Computed values

Calculations on InLiH2F2 in R3m (at 2 GPa) with GGA-PBEsol yield a volume of 10.6 Å³ per atom.
With HSE, we obtain for Sr$_{2}$PbTiO$_{6}$ in I4/m, #87 a calculated band gap of 3.21 eV.
With PET-OMat-S (machine-learned potential), we obtain for PbGe$_{9}$ in Imm2, #44 an energy of formation of 0.07 eV per atom.
Calculations on InAlN2 in Cm (-2.25% uniaxial strain along [010], other dimensions held) with GGA-PBEsol yield a calculated band gap of 1.25 eV. Measurements on Al0.5In0.5N (alloy, wurtzite, P63mc) find an optical gap of 2.56 eV (film, sputtered on sapphire, degenerate n-type 10^20-10^21 cm-3, Burstein-Moss shifted).
Calculations on ScAl$_{3}$O$_{6}$ in Pm, #6 with mBJ (remark: doubtful) yield a mean electron mass of 2.63 electron masses.
Calculations on MgZnO$_{2}$ in R-3m, #166 (-1.6% biaxial strain in the (0001) plane) with GGA-PBE yield a strain normal to the (0001) plane of 0.926 %.
Calculations on Li$_{2}$AuBi in F-43m, #216 (at 7.5 GPa) with GGA-PBEsol yield a density of states within about 0.2 eV of the Fermi level of 0.107 states/eV per atom.
Calculations on CdIn$_{2}$GeO$_{6}$ in R3, #146 with SevenNet-l3i5 (machine-learned potential) yield a volume of 12.5 Å³ per atom.
With r2SCAN+rVV10, we obtain for In$_{3}$Ga$_{4}$AlSb$_{8}$ in Pm, #6 a volume of 30.8 Å³ per atom.
Calculations on NbPtSe2Te2 in P2/m with r2SCAN+rVV10 (remark: doubtful: it includes the strain energy of another functional's geometry) yield an energy of formation of -0.43 eV per atom.
Calculations on Mo$_{3}$VS$_{7}$Se in Cm, #8 (+1.12% shear strain between [001] and [010]) with PBE+D3(BJ) yield an energy relative to the unstrained cell of 0.543 meV/atom and a shear stress of 0.901 GPa.
With MACE-MPA-0 (machine-learned potential), we obtain for Mg2TiGeO6 in R3 (-1.6% biaxial strain in the (0001) plane) an energy relative to the unstrained cell of 6.627 meV/atom and a mean in-plane stress, positive in tension of -6.502 GPa.
With r²SCAN, we obtain for Li$_{2}$AuSb in F-43m, #216 (on the lattice of Li2AgSb) a density of states within about 0.2 eV of the Fermi level of 0.050 states/eV per atom.
With SevenNet-l3i5 (machine-learned potential), we obtain for Sc$_{5}$Ga$_{2}$N$_{7}$ in C2/m, #12 a shear modulus (Hill average) of 113.7 GPa and a Young's modulus (Hill average) of 284.9 GPa.
With PET-OMat-S (machine-learned potential), we obtain for zirconium dialuminide in Fd-3m, #227 a volume of 17.8 Å³ per atom.
Calculations on titanium orthosilicate in Cmmm, #65 with GGA-PBEsol yield a hole mass (harmonic mean over directions) of 1.792 m_e.
Calculations on sodium peroxide in P-62m, #189 (-1.6% biaxial strain in the (11-20) plane) with GGA-PBE yield a lattice constant a of 6.218 Å, a lattice constant c of 4.436 Å, a density of 2.584 g/cm³, a mean distance to the nearest neighbour of 1.957 Å, a shortest distance from Na to its first shell of neighbours of 2.321 Å and a longest distance from Na to its first shell of neighbours of 2.484 Å. In the lab, unstrained NaO (P-62m) shows a density of 2.55 g/cm³ (293 K). In the lab, unstrained NaO (hexagonal, P-62m) shows a = 6.22, c = 4.47 Å.
Calculations on brookite titanium dioxide in Pbca, #61 (-1.2% biaxial strain in the (001) plane) with rigid-ion Morse (force field) yield an energy relative to the unstrained cell of 4.043 meV/atom and a mean in-plane stress, positive in tension of -4.905 GPa.
With GGA-PBEsol, we obtain for Al$_{4}$As$_{3}$Sb in R3m, #160 a hole mass (harmonic mean over directions) of 0.249 m_e, a shear modulus (Hill average) of 35.95 GPa, a Young's modulus (Hill average) of 91.31 GPa, an elastic constant C11 of 120.3 GPa and an elastic constant C12 of 41.54 GPa.
With GGA-PBE, we obtain for HfCo2PdSi4 in Pm a volume of 14.0 Å³ per atom.
Calculations on NbZrTi$_{2}$O$_{8}$ in I-4m2, #119 with PW91 (remark: doubtful: it includes the strain energy of another functional's geometry) yield an energy of formation of -2.92 eV per atom.
With r²SCAN, we obtain for Hf$_{3}$ZrC$_{3}$O in Pmmm, #47 a density of 11.37 g/cm³, a mean distance to the nearest neighbour of 2.279 Å, a lattice constant a of 3.272 Å, a lattice constant b of 4.597 Å, a lattice constant c of 6.589 Å and a mean distance from the O site to its 6 nearest neighbours of 2.368 Å.
Calculations on rock-salt rubidium bromide in Fm-3m, #225 (+1.5% biaxial strain in the (110) plane) with GGA-PBE yield a volume of 44.0 Å³ per atom. In experiments on unstrained RbBr (Fm-3m), the volume is 40.65 Å³/atom (diffraction).
Calculations on Cu$_{2}$InAlO$_{4}$ in P-3m1, #164 (+2.4% uniaxial strain along [1-100]) with GGA-PBE yield an energy relative to the unstrained cell of 2.822 meV/atom and a uniaxial stress, positive in tension of 3.060 GPa.